DFT results

Within r2SCAN, bismuth orthoniobate (BiNbO$_4$) in #141 is found to have a ΔH$_f$ of -2.17 eV/atom.
zinc-blende MnSe in F-43m was studied in HSE06, where its ΔH$_f$ equals -1.07 eV/atom. In experiments on MnSe (Fm-3m), the formation enthalpy is -160 kJ/mol (powder, vapour decomposition).
Within r2SCAN, RbMoO3F in Cm is found to have a ΔH$_f$ of -2.43 eV/atom.
ThScB$_4$ in #191 was studied in PBEsol, where its ΔH$_f$ equals -0.68 eV/atom.
NaMo$_3$S$_3$ in #176 was studied in r2SCAN+rVV10, where its ΔH$_f$ equals -0.85 eV/atom.
BaGa2AsH2 in Cm was studied in r2SCAN, where its ΔH$_f$ equals -0.53 eV/atom.
sodium hydroselenide (NaHSe) in #31 was studied in r2SCAN, where its ΔH$_f$ equals -0.70 eV/atom. Experimentally, NaHSe (II, R-3m) has a formation enthalpy of -27.8 kcal/mol.
GdCo$_2$B$_2$ in #139 was studied in r2SCAN, where its ΔH$_f$ equals -0.48 eV/atom.